Si₃As₄ (Fd3̄m, no. 227) by DFT-PBEsol => volume per atom 19.7 Å³/atom
GaInBAs₃ (P3m1, no. 156) by PET-OMAD-S (machine-learned potential) => volume per atom 21.2 Å³/atom
AlIr (Pnma, no. 62) by PET-OMAD-S (machine-learned potential) => volume per atom 14.4 Å³/atom
layered TiLiO₂, -0.8% axial strain in the [11̄00] direction by DFT-PBEsol => volume per atom 8.8 Å³/atom
NiSrOTe (Cmcm, no. 63), 2 GPa by DFT-PBE => volume per atom 21.5 Å³/atom
Ba2LaRuO6 (R-3) by vdW-DF-cx => volume per atom 15.6 Å³/atom [observed: Ba2LaRuO6 (P-1): volume 15.59 Å³/atom (diffraction)]
SiWO₅ (Pm, no. 6) by PET-OMat-S (machine-learned potential) => volume per atom 14.2 Å³/atom
WHfO₅ (Pm, no. 6), +2.4% axial strain in the [001] direction by PET-OMAD-S (machine-learned potential) => volume per atom 13.8 Å³/atom